Simulation summary

Calculations on Mo₃ReS₈ [Pmm2, orthorhombic] (under biaxial strain of -2% in the (010) plane) with GFN1-xTB (tight binding) (remark: doubtful: it relaxed to a cell whose proportions differ from the given one's by over 8%) yield an atomic volume of 17.1 Å³ per atom.
With DFT (PBE), we obtain for HfZr₄C₂N₃ [Cm, monoclinic] (biaxially strained by -2.4% in the (001) plane, cell otherwise fixed) a mean nearest-neighbour distance of 2.257 angstrom, a minimum first-shell distance around C of 2.239 angstrom and a longest C–neighbour distance in the first coordination sphere of 2.314 angstrom.
Calculations on 21R-SiC [R3m, rhombohedral] (under biaxial strain of -1% in the (0001) plane) with EDIP (force field) yield an atomic volume of 10.2 Å³ per atom. Measurements on unstrained SiC (P3m1) find a volume of 10.34 Å³/atom (diffraction).
Calculations on GeSi₅N₈ [I4̄, tetragonal] (at 12 GPa) with DFT (PBEsol) yield a change in cell volume of -4.346 %.
With PW91, we obtain for AlSc₂N₃ [P3̄m1, trigonal] a calculated band gap of 0.44 eV.
With MACE-MPA-0 (machine-learned potential), we obtain for YInAl₂O₆ [P3̄m1, trigonal] a bulk modulus K of 174 GPa.
With DFT (PBE), we obtain for Pb₂ZrTiO₆ [I4mm, tetragonal] (+2% [100] uniaxial strain) an atomic volume of 14.0 Å³ per atom.
Calculations on NiAuAg6In4 [Cm] (+1% biaxial strain in the (010) plane) with PET-OMAD-S (machine-learned potential) yield an atomic volume of 17.8 Å³ per atom.
With rSCAN, we obtain for a 2D sheet of PtS₂ (biaxial in-plane strain ε = +1.2%) a calculated minimum vertical band gap of 2.064 eV.
With PET-MAD-S 1.6+D3(BJ) (machine-learned potential), we obtain for calcite (CaCO₃) an atomic volume of 12.2 Å³ per atom. Experimentally, CaCO3 (R-3c) has a volume of 12.24 Å³/atom (diffraction).
With HSE06 hybrid DFT, we obtain for BaTiO₃ [Amm2, orthorhombic] (biaxially strained by +1.5% in the (001) plane, cell otherwise fixed) a calculated minimum vertical band gap of 4.440 eV. As measured, unstrained BaTiO3 (tetragonal, P4mm) has a smallest direct gap of 3.13 eV (single crystal, 298 K, from k^2 extrapolation, optical absorption edge).
Calculations on RuWO₅ [Amm2, orthorhombic] (under biaxial strain of +0.75% in the (010) plane) with r2SCAN meta-GGA yield a mean density of states in a window of roughly ±0.2 eV centred on EF of 0.254 states/eV per atom, a strain energy Es of 2.241 meV per atom and a mean in-plane stress σ∥ (positive = tensile) of 4.018 GPa.
With DFT (PBE), we obtain for Ti4WC5 [R-3m] (-1% uniaxial strain along [0001]) a mean density of states in a window of roughly ±0.2 eV centred on EF of 0.250 states/eV per atom.
Calculations on tetragonal La₂CoO₄ [I4/mmm, tetragonal] (+2% [100] uniaxial strain) with DFT (PBE) yield a mean density of states in a window of roughly ±0.2 eV centred on EF of 0.423 states/eV per atom, a spin polarization near EF of -66.20 % and a largest local magnetic moment (spin contribution) of 1.786 μB. As measured, unstrained La2CoO4 (phase not stated) has an ordered moment of 2.9 μB (single crystal, for Co, same in both magnetic phases, not corrected for zero-point reduction, neutron diffraction).
Calculations on AgInTeSe [I2₁2₁2₁, orthorhombic] with DFT (PBE) yield an E_f of -0.35 eV per atom.
Calculations on ReMoO₆ [P4/mmm, tetragonal] with DFT-LDA yield a frequency of the lowest Γ-point optical mode (negative values denote imaginary frequencies) of -46.47 cm⁻¹.
With PET-OMat-S (machine-learned potential), we obtain for CrHf4NbN6 [P-3m1] (+1.2% uniaxial strain along [0001]) an atomic volume of 11.1 Å³ per atom.
With SevenNet-0 (machine-learned potential), we obtain for YGaN₂ [P4̄m2, tetragonal] a bulk modulus K of 111 GPa.
Calculations on WSSe [P3̄m1, trigonal] with PBE+D3(BJ) yield an atomic volume of 18.6 Å³ per atom.
With PET-OMat-S (machine-learned potential), we obtain for TaMo₂N₃ [P3̄m1, trigonal] (biaxially strained by +1.5% in the (101̄0) plane, cell otherwise fixed) a strain energy Es of 11.97 meV per atom and a mean in-plane stress σ∥ (positive = tensile) of 11.90 GPa.
With MACE-MPA-0 (machine-learned potential), we obtain for CsRbHfF₆ [P3m1, trigonal] (+2% [112̄0] uniaxial strain) a strain energy Es of 0.548 meV per atom and an axial stress under uniaxial loading (tensile positive) of 0.419 GPa.
Calculations on Ga₃AlAs₄ [Cm, monoclinic] with DFT-LDA yield a density of 5.010 g/cc, a mean nearest-neighbour distance of 2.430 angstrom, a lattice parameter a of 14.75 angstrom, a length of lattice vector b of 3.964 angstrom, a c of 6.860 angstrom and a cell angle beta (conventional cell) of 117.7 °.
With DFT (PBEsol), we obtain for Sn2GeTe3 [P-3m1] (+0.8% biaxial strain in the (10-10) plane) a c of 10.75 angstrom, a density of 6.541 g/cc, a mean nearest-neighbour distance of 3.055 angstrom, a minimum first-shell distance around Te of 2.981 angstrom, a longest Te–neighbour distance in the first coordination sphere of 3.137 angstrom and an εzz (z normal to the (101̄0) plane) of -0.633 %.
Calculations on W₂SSe₃ [P3m1, trigonal] with HSE03 yield a calculated band gap of 1.24 eV.
With r2SCAN meta-GGA, we obtain for Y₂CrMnO₆ [P6̄m2, hexagonal] a net magnetic moment μ of 0.70 μ_B/atom.
Calculations on BaGa₂As₂ [P2₁/c, monoclinic] with PBE+D3(BJ) yield a calculated minimum vertical band gap of 1.296 eV.
With DFT (PBEsol), we obtain for a 2D sheet of BiSb₃Te₆ an ionization energy of 5.04 eV.
With r2SCAN meta-GGA, we obtain for HfZr₂Ti₃N₆ [C2/m, monoclinic] (under biaxial strain of -1.5% in the (001) plane) an atomic volume of 10.6 Å³ per atom.
Calculations on La2MnTiO6 [Fm-3m] with DFT (PBE) (remark: doubtful: it includes the strain energy of another functional's geometry) yield an E_f of -2.88 eV per atom.
Calculations on Cd₂HgSTe₂ [Imm2, orthorhombic] (-0.8% [001] uniaxial strain) with DFT (PBEsol) yield a strain energy Es of 0.168 meV per atom and an axial stress under uniaxial loading (tensile positive) of -0.183 GPa.
With r2SCAN meta-GGA, we obtain for BeCo [Pm-3m] (remark: without LO-TO splitting) a highest Γ-point phonon frequency of 548 cm⁻¹.
Calculations on Ni₂PCl [P4̄m2, tetragonal] (under biaxial strain of +3% in the (001) plane) with MACE-MPA-0 (machine-learned potential) yield a strain energy Es of 6.782 meV per atom and a mean in-plane stress σ∥ (positive = tensile) of 2.198 GPa.